Simulation summary

formula & symmetry & method & isotropic shear modulus [GPa] & tensile modulus (isotropic) [GPa] & aggregate Poisson's ratio & C11 [GPa] & C12 [GPa] & C13 [GPa] & experiment \\
\hline
holmium phosphate & I4$_1$/amd & BEEF-vdW & 62.9 & 163 & 0.298 & 248 & 25.4 & 89.8 & Young's modulus = 170 GPa (polycrystal, 98% dense), Poisson's ratio = 0.299 (polycrystal, 98% dense) \\